[PET-OMAD-S (machine-learned potential)] GaP2Sb [P-4m2]: V/N = 24.0 Å³ per atom
[PBE+U] Li2Ni3O8Ta [R-3m]: magnetization M = 0.21 Bohr magnetons per atom
[HSE06@PBE] zinc silicon nitride [R3m], external pressure of 9 GPa: theoretical E_gap = 2.38 eV
[PBE+D3(BJ)] B5GaN4Sb2 [Amm2]: V/N = 12.6 Å³ per atom
[DFT (r2SCAN)] ordered GeSe0.5Te0.5 [P4/mmm], external pressure of 1 GPa: volume change = -1.666 %
[DFT (PBE)] W3TaO8 [P2/m]: mass density = 10.42 g/cm3, average nearest-neighbor distance = 1.995 Å, lattice parameter a = 5.000 Å, b-axis length = 2.744 Å, cell length c = 9.996 Å, angle β between the conventional lattice vectors a and c = 90.08 °
[DFT (r2SCAN)] AuLi2Sb [F-43m], +2.4% uniaxial strain parallel to [111]: lattice parameter a = 6.579 Å, mass density = 7.762 g/cm3, average nearest-neighbor distance = 2.826 Å, shortest Au–neighbor distance in the first coordination shell = 2.821 Å, average lateral strain = -0.418 %; vs lab value: unstrained AuLi2Sb (fcc, 16 atoms per cell, F-43m): a = 6.442 Å (X-ray diffraction)
[PBE0@PBE] ordered MgI0.5Br1.5, nanosheet (remark: doubtful): ionization energy = 7.85 eV
[DFT (PBE)] BaO6PbTi2 [Pmm2], (010) biaxial strain, ε_∥ = +1.6%, ε_⊥ = 0 (remark: doubtful: it relaxed to a cell whose proportions differ from the given one's by over 8%): theoretical E_gap = 2.09 eV
[MACE-MPA-0 (machine-learned potential)] Ba2Hf2O5S [Pmmm] (remark: without LO-TO splitting): ω_max(Γ) = 712 cm-1
[DFT (PBEsol)] ordered W0.25Mo0.75N [C2/m]: V/N = 9.8 Å³ per atom
[PET-OMat-S+D3(BJ) (machine-learned potential)] Ca3MnO4 [C2/m], (010) biaxial strain, ε_∥ = +1%, ε_⊥ = 0: total energy per atom referenced to zero strain = 2.182 meV per atom, mean in-plane stress σ_∥ (positive = tensile) = 2.601 GPa
[PET-OMAD-S (machine-learned potential)] CdMg3S2Se2 [P3m1]: K_0 = 52 GPa
[DFT (r2SCAN)] CsCuF6V [C2/c]: largest local spin magnetic moment μ_spin = 1.780 Bohr magnetons
[DFT (PBEsol)] MgO6Sn2Zn [R3]: V/N = 11.4 Å³ per atom
[DFT (r2SCAN)] BiO2 [Fm-3m]: theoretical E_gap = 0.00 eV; vs lab value: BiO2 (monoclinic, C2/c): optical gap = 2.0 eV (powder, UV-Vis diffuse reflectance)
[MACE-MPA-0 (machine-learned potential)] pyrochlore cadmium pyrotantalate: longitudinal sound velocity v_l (polycrystalline) = 5.896 km/s, transverse elastic wave velocity in the polycrystal = 3.253 km/s, Θ_D (elastic) = 455.9 K
[PET-OMat-S (machine-learned potential)] rhombohedral Sb [R-3m], at 3 GPa (remark: without LO-TO splitting): ω_max(Γ) = 160 cm-1; vs lab value: Sb (rhombohedral beta-antimony, R-3m) at ambient pressure: highest zone-centre phonon = 150.1 cm⁻¹ (Raman microscopy)
[DFT (PBEsol)] O4RuTi [Cmmm], sheared by +2.4% between the [001] and [010] axes: average nearest-neighbor distance = 1.950 Å, shortest Ti–neighbor distance in the first coordination shell = 1.956 Å, distance from titanium to the furthest atom in its first coordination sphere = 1.989 Å
[DFT (PBE)] CrN3NbZr [I4mm]: V/N = 10.9 Å³ per atom
[PBE0@PBE] ordered In0.5Ga0.5P [P3m1], +1.6% uniaxial strain parallel to [0001]: theoretical minimum vertical band gap = 2.298 eV; vs lab value: unstrained In0.5Ga0.5P (alloy, F-43m): band gap = 1.9 eV (295 K)
[WC] magnesium thioaluminate [Fd-3m]: V/N = 18.7 Å³ per atom; vs lab value: MgAl2S4 (Pnma): volume = 19.10 Å³/atom (diffraction)
[DFT (r2SCAN)] Sb2SeTe2, nanosheet: theoretical E_gap = 0.94 eV
[DFT (PBE)] CoCrZr [Amm2]: magnetization M = 0.05 Bohr magnetons per atom